[PBEsol] RbTiPBr₂ [P-6m2], (11-20) face, film thickness 6.3 Å: average distance from each atom to its closest neighbor = 2.619 angstrom, film thickness (nucleus to nucleus) = 6.059 angstrom, minimum nearest-neighbour distance = 2.243 angstrom
[RPBE] Ta6HgSn [Pm-3] (remark: doubtful: it includes the strain energy of another functional's geometry): ΔH_f = 0.18 eV/atom
[PBE+D3(BJ)] β-H₂CdO₂, phosphorus on the oxygen site (PO), ε_biaxial = -1.6%, strain plane (0001) in the ordered-cell basis, doping level 1/12: substitutional energy = 4.86 eV
[SevenNet-l3i5 (machine-learned potential)] α-germanium telluride, (11-20) face, film thickness 8.3 Å: E_surf = 0.27 J/m2
[MACE-MPA-0 (machine-learned potential)] NbW₄ [Fmmm]: G_H = 127.0 GPa, Hill-averaged Young's modulus = 337.6 GPa
[r2SCAN] Au₅Sn [R32]: a = 5.149 angstrom, cell length c = 14.44 angstrom [lab value: a = 5.092, c = 14.333 Å (diffraction)]
[r2SCAN] MgCdSi₂As₄ [I-4], tin on the arsenic site (SnAs), site fraction 1/20: substitutional energy = 1.92 eV
[PBE] Pb2Ge2TeSe3 [Cm]: cell volume per atom = 29.6 Å³ per atom
[PBEsol] niobium carbide [P6₃/mmc], (10-10) face, film thickness 5.4 Å: electron work function = 3.80 eV [lab value: NbC (Fm-3m): work function 3.8 eV]
[PBE] MgCdTeS [Cm]: mixing enthalpy with respect to P3m1 MgCdS₂ and P3m1 MgCdTe₂ = 30.75 meV/atom
[LDA] CsRbSnBrCl₅ [Imm2]: directionally averaged hole effective mass (harmonic mean) = 1.040 m0, highest zone-center phonon frequency of the computed cell = 292.4 1/cm, mixing enthalpy with respect to F-43m CsRbSnBr₆ and F-43m CsRbSnCl₆ = 4.071 meV/atom
[r²SCAN+rVV10] LaNiZn [P-62m], (10-10) face, film thickness 18.5 Å: average DOS within approximately ±0.2 eV of the Fermi level = 0.719 states/eV per atom
[PBE] MgHfTa₂O₈ [C2], neutral magnesium-on-tantalum antisite (MgTa) (site 1 of 2), 24-site supercell (remark: doubtful): maximum atom-resolved spin moment = 0.623 μ_B
[MS2] ordered GaP₀.₂₅As₀.₇₅ [Cm], (010) face, film thickness 4.0 Å: electron affinity (EA) = 3.65 eV
[PBE] C54 TiSi2 [Fddd], Sn substituting for Si, under -3% of biaxial strain in the (010) plane, 25% Sn: average DOS within approximately ±0.4 eV of the Fermi level = 0.393 states/eV per atom
[LDA] rock-salt lead selenide [Fm-3m]: cell volume per atom = 27.0 Å³ per atom [lab value: volume 28.71 Å³/atom (diffraction)]
[PBEsol] pyrite-type palladium diselenide, neutral vacancy on the selenium sublattice (VSe), 24-site supercell: mean radial displacement of the defect's first coordination shell (positive outward) = -0.003 angstrom, maximum displacement of a host atom from its unrelaxed position = 0.209 angstrom
[PBE] SnGeSb4Se8, As substituting for Se (site 4 of 8) in a sheet, 12.5% As: a = 3.996 angstrom, unit-cell parameter b = 6.995 angstrom, geometric thickness (center to center of the outermost atoms) = 10.62 angstrom, average distance from the dopant site to its 3 nearest neighbors = 2.784 angstrom, relative change in area per atom = -2.077 %
[PBE] awaruite (Ni₃Fe), (111) face, film thickness 8.2 Å: E_surf = 1.99 J/m2
[PBEsol] HfZr3N4 [Pm-3m]: speed of sound (longitudinal, polycrystalline) = 7.380 km/s, polycrystalline transverse sound velocity = 4.234 km/s, Debye temperature Θ_D from the average sound velocity = 617.1 K
[PBE] nickel monoboride [Cmcm], (001) face, film thickness 10.4 Å: E_surf = 2.50 J/m2
[r2SCAN] RuNiGe4 [R-3m], (11-20) surface, 4.1 Å film: average DOS within approximately ±0.2 eV of the Fermi level = 0.427 states/eV per atom
[r2SCAN] Nb2AlC MAX phase [P63/mmc], neutral Nb interstitial, 32-atom cell, from the pure elements (remark: doubtful: it includes the strain energy of another functional's geometry): formation energy = 3.00 eV
[PBEsol] ordered Ga₀.₅Al₁.₅O₃ [R-3]: cell volume per atom = 9.3 Å³ per atom
[PBEsol] calcium magnesium silicide [Pnma], (010) face, film thickness 6.6 Å: average distance from each atom to its closest neighbor = 2.764 angstrom, film thickness (nucleus to nucleus) = 4.880 angstrom, minimum nearest-neighbour distance = 2.624 angstrom
[PBE+D3(BJ)] indium monotelluride [R3m], nanosheet, N = 2 layers: cleaving energy = 0.32 J/m2
[r2SCAN] Pd4Pt2Ge3 [Amm2]: crystal density = 12.48 g/cm^3, average distance from each atom to its closest neighbor = 2.516 angstrom, a = 3.624 angstrom, unit-cell parameter b = 11.47 angstrom, cell length c = 6.613 angstrom, average nearest-neighbor distance around Pt (CN = 10) = 2.758 angstrom
[PBEsol] GePbCSn [R3m], (11-20) surface, 8.1 Å film: E_surf = 0.68 J/m2
[PBEsol] MgSnO₂ [P2₁/m], (010) face, film thickness 5.3 Å: average distance from each atom to its closest neighbor = 2.014 angstrom, film thickness (nucleus to nucleus) = 3.628 angstrom, minimum nearest-neighbour distance = 1.968 angstrom
[PBE] Fe2Co3Al [P4/mmm], (110) surface, 8.1 Å film: E_surf = 2.17 J/m2
[HSE06@PBE] ordered Al₀.₂₅Ga₀.₇₅As [P-4m2]: theoretical E_g = 1.75 eV [lab value: Al0.25Ga0.75As (alloy, F-43m): band gap 1.81 eV (film, 300 K, direct, reflectivity)]
[PBEsol] wurtzite aluminum nitride, (10-10) face, film thickness 16.2 Å: theoretical minimum direct band gap = 2.887 eV [lab value: bulk AlN (adamantine, P63mc): band gap 6.2 eV (300 K)]